Calculated properties

Ag$_{12}$CuAu [Cmmm], -1% uniaxial strain parallel to [100]; r2SCAN meta-GGA; volume 16.9 A^3/atom
Mn$_{2}$FePtPd$_{2}$ [P4mm], -1.5% uniaxial strain parallel to [110]; r2SCAN meta-GGA (remark: not the ground state); volume 14.6 A^3/atom
Zr$_{6}$ZnBi$_{2}$ [P$\bar{6}$2m]; DFT (PBEsol); volume 22.0 A^3/atom
hcp ruthenium metal [P6$_{3}$/mmc], (0001) plane strained biaxially by -1.6%; r2SCAN meta-GGA; volume 13.2 A^3/atom [experiment: unstrained Ru (P63/mmc): volume 13.55 Å³/atom (diffraction)]
Sc3GeN [Pm-3m], at 12 GPa; HSE06 hybrid DFT; volume 15.1 A^3/atom
InBr [Fm-3m]; PET-MAD-S 1.6 (machine-learned potential); volume 36.0 A^3/atom [experiment: InBr (Cmcm): volume 32.67 Å³/atom (diffraction)]
face-centered cubic nickel, +1.5% uniaxial strain parallel to [111]; r2SCAN meta-GGA; volume 10.6 A^3/atom [experiment: unstrained Ni (Fm-3m): volume 10.94 Å³/atom (diffraction)]
alpha-triphosphorus pentanitride [C2/c]; DFT (PBEsol); volume 12.4 A^3/atom [experiment: P3N5 (Imm2): volume 9.25 Å³/atom (diffraction)]
SmLa$_{2}$O$_{4}$Cl [P4/mmm]; SOGGA; volume 17.9 A^3/atom
double perovskite Ba2MgWO6 [Fm-3m]; DFT (PBEsol); volume 13.2 A^3/atom [experiment: volume 13.35 Å³/atom (diffraction)]
Ga$_{4}$Al$_{3}$NAs$_{6}$ [R3m]; GFN1-xTB (tight binding); volume 21.4 A^3/atom
Sc$_{3}$Ni$_{2}$Hg [P4/mmm]; r2SCAN meta-GGA; volume 17.5 A^3/atom
wurtzite-stannite Ag$_{2}$HgGeS$_{4}$; r2SCAN meta-GGA; volume 23.1 A^3/atom
MgNi$_{2}$Te$_{3}$ [P6$_{3}$22], (0001) plane strained biaxially by -1.6%; PBEsol+SOC; volume 19.9 A^3/atom
CaY2Au2AgIn3 [Imm2]; PET-MAD-S 1.6 (machine-learned potential); volume 23.1 A^3/atom
YBO$_{2}$Se [Cmc2$_{1}$], -1.2% uniaxial strain parallel to [010]; SG4; volume 19.0 A^3/atom
RbOsBr$_{6}$ [R$\bar{3}$m], under 1 GPa; HSE06 hybrid DFT; volume 34.8 A^3/atom
SnPb$_{2}$TeO$_{4}$Br$_{2}$ [Amm2]; HSE06 hybrid DFT; volume 20.5 A^3/atom
MnPb$_{4}$ [Fmmm], (001) plane strained biaxially by +2%; DFT (PBEsol) (remark: not the ground state); volume 29.0 A^3/atom
SnPt$_{3}$S$_{4}$Se$_{4}$ [P3m1], under 1 GPa; SCAN+rVV10; volume 20.5 A^3/atom
Cu$_{2}$HfTe$_{3}$ [C2/m], -3.6% uniaxial strain parallel to [100]; r2SCAN meta-GGA; volume 24.5 A^3/atom [experiment: unstrained Cu2HfTe3 (C2/m): volume 24.42 Å³/atom (diffraction)]
mercuric selenide [R3m]; SevenNet-0 (machine-learned potential); volume 30.9 A^3/atom [experiment: HgSe (F-43m): volume 28.07 Å³/atom (diffraction)]
Zn2SeS [P-4m2]; Stillinger-Weber (force field); volume 21.3 A^3/atom
Hf3ZrSe8 [Pmmm]; r2SCAN meta-GGA; volume 23.3 A^3/atom